Q: What does SevenNet-l3i5 (machine-learned potential) give for FeCo$_{8}$ [I4/mmm, #139] (-2% [110] uniaxial strain)?
A: The mean atomic volume is 11.0 Å³/atom.

Task: estimate the LDA+SOC result for PdIn$_{6}$ [P4/mmm, #123].
Answer: mean atomic volume 23.1 Å³/atom

Task: estimate the PET-OMat-S (machine-learned potential) result for Ru$_{2}$RhAl [P4/mmm, #123].
Answer: mean atomic volume 14.0 Å³/atom

Q: What does r²SCAN give for La$_{12}$Ga$_{3}$Al [P4/mmm, #123]?
A: The mean atomic volume is 30.3 Å³/atom.

Q: What does EAM (force field) give for bcc iron [Im-3m, #229] (+1% (110) biaxial strain)?
A: The mean atomic volume is 11.8 Å³/atom.
Experimentally, unstrained Fe (Im-3m) has a volume of 11.77 Å³/atom (300 K, diffraction).

Q: What does r²SCAN give for MnFePd$_{2}$ [I4/mmm, #139] (remark: not the ground state)?
A: The mean atomic volume is 14.5 Å³/atom.

Task: estimate the BEEF-vdW result for CrS (chromium(II) sulfide) [P6$_{3}$/mmc, #194].
Answer: mean atomic volume 14.8 Å³/atom
Experimentally, it has a volume of 14.81 Å³/atom (diffraction).

Q: What does GGA-PBEsol give for Zn$_{2}$BeCd$_{3}$Se$_{6}$ [P3m1, #156]?
A: The mean atomic volume is 24.3 Å³/atom.

Task: estimate the MACE-MPA-0 (machine-learned potential) result for Mg$_{2}$ZnGe$_{2}$O$_{7}$ [P-42$_{1}$m, #113].
Answer: mean atomic volume 12.9 Å³/atom

Q: What does HSE06+D3(BJ) give for C$_{2}$N$_{2}$O$_{6}$S$_{2}$ [C2/c, #15]?
A: The mean atomic volume is 13.1 Å³/atom.

Q: What does r²SCAN give for Rb$_{2}$TiClBr$_{5}$ [I4mm, #107]?
A: The mean atomic volume is 31.9 Å³/atom.

Task: estimate the r²SCAN result for LuNbSe4 [C2/c] (-0.5% biaxial strain in the (001) plane).
Answer: mean atomic volume 24.1 Å³/atom

Task: estimate the r²SCAN result for B20 manganese monogermanide (-2% (111) biaxial strain) (remark: doubtful).
Answer: mean atomic volume 13.4 Å³/atom

Q: What does GGA-PBEsol give for Sr$_{3}$Hf$_{2}$S$_{7}$ [I4/mmm, #139]?
A: The mean atomic volume is 24.4 Å³/atom.

Task: estimate the rev-vdW-DF2 result for Rb$_{2}$SnClBr$_{5}$ [I4mm, #107].
Answer: mean atomic volume 32.9 Å³/atom

Q: What does r²SCAN give for Fe7Pd [Pmmm]?
A: The mean atomic volume is 12.3 Å³/atom.

Q: What does r²SCAN give for Ba$_{2}$AuAg$_{3}$Ge$_{4}$ [P-4m2, #115] (at 1.5 GPa)?
A: The mean atomic volume is 22.5 Å³/atom.

Q: What does WC give for Cu2MnSbS4 [Fmm2] (spins parallel)?
A: The mean atomic volume is 20.3 Å³/atom.

Q: What does SevenNet-0 (machine-learned potential) give for NiPdIn$_{2}$ [Pmmm, #47] (P4/mmm site ordering)?
A: The mean atomic volume is 17.0 Å³/atom.

Task: estimate the AM05 result for MgIrLi$_{2}$ [I4/mmm, #139].
Answer: mean atomic volume 14.5 Å³/atom

Q: What does DFT-LDA give for Al3P2As [P3m1] (at 2 GPa)?
A: The mean atomic volume is 20.4 Å³/atom.

Q: What does SOGGA give for stannite Cu2CdGeSe4 [I-42m] (+2.4% uniaxial strain along [110])?
A: The mean atomic volume is 22.6 Å³/atom.

Task: estimate the EAM (force field) result for MoCo$_{4}$Cu [I422, #97].
Answer: mean atomic volume 13.4 Å³/atom

Task: estimate the HSE result for Cs$_{2}$PdH$_{6}$ [Fm-3m, #225].
Answer: mean atomic volume 20.5 Å³/atom